Within r²SCAN, rock-salt MgSe in Fm-3m is found to have an atomic volume of 20.4 Å³/atom. tetragonal Al2 Bi1 Sb1 in I4̄2d was studied in HSE, where its atomic volume equals 30.6 Å³/atom. Within r²SCAN, cubic Al1 Sb1 in F4̄3m (+0.75% (110) biaxial strain) is found to have an atomic volume of 29.8 Å³/atom. In experiments on unstrained Al1 Sb1 (F-43m), the volume is 28.86 Å³/atom (diffraction). Within r2SCAN+SOC, Sc4PAs3 in Cmmm (+3% uniaxial strain along [010]) is found to have an atomic volume of 20.5 Å³/atom. Within r²SCAN, TaVSi2 in P2/m is found to have an atomic volume of 14.2 Å³/atom. trigonal Cs1 K2 O8 P2 Sc1 in P3̄m1 ([112̄0] axis strained uniaxially by -1.2%) was studied in HSE, where its atomic volume equals 14.9 Å³/atom. In experiments on unstrained Cs1 K2 O8 P2 Sc1 (P-3m1), the volume is 14.72 Å³/atom (293 K, diffraction). Within LDA, ScCa2BiO6 in R3 is found to have an atomic volume of 12.9 Å³/atom. tetragonal Cd1 Te2 Zn1 in I4̄2d was studied in MACE-MPA-0 (machine-learned potential), where its atomic volume equals 33.1 Å³/atom. monoclinic Ag3 F7 Ti1 in Cm was studied in LC-ωPBE, where its atomic volume equals 14.7 Å³/atom. NbCoNiAl in F-43m (at 3 GPa) was studied in r²SCAN, where its atomic volume equals 13.0 Å³/atom. Within MACE-MPA-0 (machine-learned potential), D03 Fe₃Ge ([111] axis strained uniaxially by -2.4%) is found to have an atomic volume of 11.8 Å³/atom. Experimentally, unstrained Fe3Ge (P63/mmc) has a volume of 12.21 Å³/atom (diffraction). cubic Cd1 La1 Mg1 Sc1 in F4̄3m ([100] axis strained uniaxially by -1%) was studied in r2SCAN+D3(BJ), where its atomic volume equals 26.0 Å³/atom. alpha-SnS in Pnma (+1% (100) biaxial strain) was studied in PET-OMAD-S (machine-learned potential) (remark: doubtful: it relaxed to a cell whose proportions differ from the given one's by over 8%), where its atomic volume equals 23.5 Å³/atom. In experiments on unstrained SnS (Pnma), the volume is 24.54 Å³/atom (diffraction). orthorhombic Ir3 Ru1 in Imm2 was studied in vdW-DF-C09, where its atomic volume equals 14.0 Å³/atom. monoclinic Hg1 K2 S1 Se3 Si1 in Cm was studied in HSE, where its atomic volume equals 28.8 Å³/atom. tetragonal Pd8 Te1 in I4/mmm ([001] axis strained uniaxially by +2%) was studied in r²SCAN, where its atomic volume equals 15.6 Å³/atom. Within PET-OMat-S+D3(BJ) (machine-learned potential), MgZnO2 in P-3m1 (at 5 GPa) is found to have an atomic volume of 9.4 Å³/atom. Within HISS, tetragonal B1 Sb1 in P4₂/mnm is found to have an atomic volume of 18.6 Å³/atom. Within r²SCAN, hexagonal Mo3 Nb1 Ru4 in P6̄m2 is found to have an atomic volume of 14.9 Å³/atom. Within OFR2, AgAl2Se3I in Cm is found to have an atomic volume of 26.8 Å³/atom. NaMgAs in P4/nmm was studied in HSE, where its atomic volume equals 22.8 Å³/atom. As measured, it has a volume of 23.26 Å³/atom (diffraction). Within r²SCAN, monoclinic C3 Mn8 N1 in C2/m is found to have an atomic volume of 10.4 Å³/atom. Be2SSe in P-4m2 (at 1.5 GPa) was studied in GGA-PBEsol, where its atomic volume equals 15.2 Å³/atom. Al2NP in R3m (-2.4% biaxial strain in the (0001) plane) was studied in vdW-DF-C09, where its atomic volume equals 14.8 Å³/atom. Within Hartree-Fock, Ga2S2Se in Cc (-3% biaxial strain in the (001) plane) is found to have an atomic volume of 24.4 Å³/atom. tetragonal Pd5 Se2 Sn1 in I4/mmm (+3% (001) biaxial strain) was studied in rVV10, where its atomic volume equals 19.4 Å³/atom. Within r²SCAN, rhombohedral S2 Se2 Sn5 Te1 in R3m (-2.4% (101̄0) biaxial strain) (remark: doubtful: the cell's symmetry or starting geometry may have kept it from a lower structure) is found to have an atomic volume of 26.7 Å³/atom. Within HSE, tetragonal Ag2 Ge1 Mo1 N4 in I4̄ is found to have an atomic volume of 13.7 Å³/atom. tetragonal Al1 Mg1 Ni2 in P4/mmm ([110] axis strained uniaxially by +0.75%) was studied in GGA-PBEsol, where its atomic volume equals 12.7 Å³/atom. Within N12, tetragonal Ge2 Pt1 Si1 Sr1 in I4mm is found to have an atomic volume of 19.1 Å³/atom. Within HSE06+D3(BJ), monoclinic S2 Se2 Sn1 Ti1 in Pm (at 4 GPa) is found to have an atomic volume of 19.9 Å³/atom. cubic Cu1 Hf1 In1 Ni1 in F4̄3m (-1% (001) biaxial strain) was studied in GGA-PBEsol, where its atomic volume equals 15.2 Å³/atom.